Formula; Symmetry; Case; Theory; Remark; Calculated VBM–CBM gap [eV]; experiment
Zr3S; Cmcm; -; hybrid DFT (HSE06); -; 0.0; -
thulium vanadate; I4_1/amd; -; GAM; -; 0.0; band gap 3.7 eV (optical measurement)
InGaAlP3; Cmc2_1; -; r2SCAN+D3(BJ); -; 1.8; -
Ti2HfMoC4; C2/m; -; DFT (r2SCAN); -; 0.0; -
D019 Co3Pt; -; -; TASK; -; 0.0; -
Co8N; Fm-3m; (111) surface plane, film 8.2 angstroms in thickness; hybrid DFT (HSE06); -; 0.0; -
Pd3PtCu4; Im-3m; -; HSE12s; -; 0.0; -
BaCu2O2; I4_1/amd; -; MS2; -; 1.5; -
PtNiSb4; P2/m; (110) surface, 6.3 Å film; DFT (PBEsol); doubtful: the gap is so narrow that the bands may be crossed or inverted; 0.1; -
beta-TiCu4; -; (001) surface plane, film 6.4 angstroms in thickness; DFT (PBEsol); -; 0.0; -
Ca2CdO3; Immm; -; HISS; -; 4.4; -
Na3Sr3P2Sb; P-62m; -; DD-RSH-CAM; -; 1.6; -
tin monosulfide; P4/nmm; (001) surface plane, film 5.7 angstroms in thickness; HISS+SOC; -; 2.1; bulk SnS (Pnma): band gap 1.1 eV
BiIn2GaS6; P21/m; (010) surface, 5.7 Å film; hybrid DFT (HSE06); -; 2.5; -
RbKPtTe2; Imm2; -; sX-LDA; -; 1.1; -
ordered HgS0.5Te0.5; I-42d; (110) surface plane, film 8.8 angstroms in thickness; PBEsol+D3(BJ); -; 0.8; -
HfPd2Ag; P4/mmm; -; hybrid DFT (HSE06); -; 0.0; -
NaLiBe2As2; P-3m1; (11-20) surface, 7.6 Å film; TASK; -; 2.2; -
ilmenite zinc metastannate; -; (0001) surface plane, film 14.0 angstroms in thickness; DFT (r2SCAN); -; 2.5; bulk ZnSnO3 (R-3): optical gap 3.7 eV (at an unstated temperature, by optical absorption)
Y3NbRu4; P4/mmm; (110) surface plane, film 6.9 angstroms in thickness; HISS; -; 0.0; -
AuAg4; I4/mmm; (101) surface, 8.5 Å film; hybrid DFT (HSE06); -; 0.0; -
LiRaAgAs2; F222; -; hybrid DFT (HSE06); -; 0.0; -
BaMg2P2O8; P-3; -; DFT (r2SCAN); -; 5.5; -
Y2CI2; P-3m1; ultrathin sheet, number of layers: 2; HSE06+D3; -; 1.2; -
ZrTiCu; -; (110)-cut slab, approx. thickness 9 Å, Au instead of the outermost Cu; DFT (PBEsol); -; 0.0; -
BaYPt2; P4/mmm; -; hybrid DFT (HSE06); -; 0.0; -
Mg3Y3Zn2Al; -; (10-10)-cut slab, slab thickness of about 13 Å, surface indexed in the ordered cell; optB88-vdW; -; 0.0; -
Fe5Al2; R-3m; (10-11) surface, 10.2 Å film; hybrid DFT (HSE06); -; 0.0; -
CaLa2Te3; P-3m1; (10-10) surface, 11.7 Å film; hybrid DFT (HSE06); -; 0.0; -
Ca2Au6Sb; P-3m1; (10-10) surface, 11.0 Å film; HISS; -; 0.0; -
CuTeSeCl; P21/c; -; rVV10; -; 0.7; -
VSnO4; I41md; (110) surface, 9.2 Å film; DFT (r2SCAN); -; 0.0; -